Simulation summary

According to DFT-HSE06, the (100) surface of Ag2SnSTe2 (Cmc2_1) (19.9 Å thin film) has a calculated band gap of 0.92 eV.
At the DFT-PBEsol level, the (010) surface of MgMnBi2S4Cl2 (C2/m) (7.7 Å thin film) (remark: not the ground state) shows a calculated band gap of 0.87 eV.
According to HSE12, the (010) surface of Na2ZnPH (P2_1/m) (9.9 Å thin film) has a calculated band gap of 2.69 eV.
According to r2SCAN+D3(BJ), a sheet of cadmium iodide (R-3m) (3L) has a calculated band gap of 2.80 eV. In the lab, bulk CdI2 (phase not stated) shows a band gap of 3.1 eV (bulk).
According to HISS+SOC, the (010) surface of cotunnite hafnium oxide (8.2 Å thin film) has a calculated band gap of 6.29 eV. Experiment gives bulk HfO2 (P21/c) a band gap of 5.9 eV.
According to DFT (LDA), the (010) surface of Ca4AuAgN2 (Amm2) (7.0 Å film) has a calculated band gap of 0.00 eV.
According to DFT-HSE06, a (101) film of NiCuIn4 (thickness ≈ 7 Å, indexed as {111} in the underlying cubic cell, Au substituted for the outermost In) has a calculated band gap of 0.00 eV.
According to MS-B86bl, Zn3S2Se (P31m) has a calculated band gap of 2.12 eV.